DFT results

1. (001)-oriented rock-salt PbSe surface, 12.2 Å film: PW91 ionisation energy 4.56 eV
2. monoclinic Bi4Se3Te3 (P2/m, no. 10), 2D sheet, 2 layers: PBE+D4 EA 4.70 eV
3. WMoO6 (Pmc21), sheet, 3 layers: RPBE calculated Eg (direct) 1.170 eV
4. tetra-auricupride (AuCu): EAM (force field) V/N 14.4 A^3/atom [experimental value: volume = 14.39 Å³/atom (diffraction)]
5. SnGe (F-43m), (110) surface, 8.8 Å film, hydrogen-capped: AM05 EA 3.78 eV
6. GaAl2PSbAs (P1): r2SCAN+rVV10 calculated band gap 1.41 eV
7. Na3Bi, slab cut parallel to the (10-10) plane, about 9 Å thick, with K for the outermost Na: LDA WF 1.73 eV
8. orthorhombic NbWO4 (Cmmm, no. 65): LDA unit-cell parameter a 6.942 Å, b-axis length 6.998 Å, unit-cell parameter c 2.752 Å, density ρ 8.462 g/cc, mean NN distance 1.980 Å, shortest nearest-neighbor distance 1.948 Å
9. hexagonal WAl5 (P6_322, no. 182): revTPSS electronic density of states near the Fermi level (within about 0.4 eV) 0.186 states/eV per atom
10. fluorite CeO2, neutral fluorine in an interstitial position, 24-atom cell: PBE largest displacement of a host atom 0.108 Å
11. NaI (Fm-3m), (110) surface, 6.8 Å film: PBE+D3(BJ) EA 2.43 eV [experimental value: NaI (Fm-3m): electron affinity = 1.5 eV]
12. HfNF (Pmn21): HSEsol calculated band gap 3.80 eV
13. tetragonal WSi2 (I4/mmm), neutral H interstitial, 27-atom cell, W-rich: MACE-MPA-0 (machine-learned potential) defect formation energy 1.25 eV
14. 3R-MoS2 (R3m, no. 160), 2D sheet, 3 layers: PBE+D3(BJ) mean NN distance 2.400 Å, out-of-plane distance between the outermost atoms 15.17 Å, average layer spacing d_avg 6.018 Å
15. (100)-oriented tetragonal LaRhGe3 surface (I4mm, no. 107), 8.9 Å film: r²SCAN WF 4.12 eV
16. (010)-oriented orthorhombic Ta2O5 surface (Pmmn, no. 59), 6.5 Å film: PBE calculated band gap 1.97 eV [experimental value: bulk Ta2O5 (phase not stated): band gap = 4.0 eV]